Calculated properties

Q: What does PBE give for beta-Ba2TiO4?
A: The formation energy is -3.0 eV per atom.
In experiments on it, the formation enthalpy is -2243 kJ/mol, or -3.321 eV per atom.

Task: estimate the r2SCAN+D3 result for chalcopyrite CuAlSe2 in I-42d.
Answer: formation energy -0.7 eV per atom

Q: What does HSE06 give for TaCl5 in C2/m?
A: The formation energy is -1.5 eV per atom.
In the lab, TaCl5 (C2/m) shows a formation enthalpy of -859 kJ/mol (monoclinic, 298 K).

Q: What does r2SCAN+D3 give for bixbyite La2O3?
A: The formation energy is -3.7 eV per atom.
When La2O3 (P-3m1) is measured, the formation enthalpy is -428.5 kcal/mol (298 K).

Q: What does optB88-vdW give for In6S7 in P2_1/m?
A: The formation energy is -0.6 eV per atom.

Task: estimate the rev-vdW-DF2 result for Nd10OSe14 in I41/acd.
Answer: formation energy -2.1 eV per atom

Q: What does PET-OMat (a learned potential that was trained on PBE), at its own relaxed structure and not DFT's give for ScCu2 in I4/mmm?
A: The formation energy is -0.3 eV per atom.

Task: estimate the optB88-vdW result for Ba3Bi2TeO9 in P-3c1.
Answer: formation energy -2.2 eV per atom

Task: estimate the r2SCANh result for InGaO3 II.
Answer: formation energy -2.0 eV per atom

Task: estimate the HSEsol result for NiCO3 in R-3c.
Answer: formation energy -1.6 eV per atom
Experimentally, it has a formation enthalpy of -664 kJ/mol (298 K).

Task: estimate the LAK result for Co2SiO4 in Pnma.
Answer: formation energy -2.0 eV per atom
Experimentally, it has a formation enthalpy of -336.2 kcal/mol (298 K).

Q: What does r2SCAN+D3 give for alpha-Fe2O3 in R-3c?
A: The formation energy is -1.7 eV per atom.
As measured, Fe2O3 (R-3c) has a formation enthalpy of -1.708 eV/atom (haematite, 298.15 K).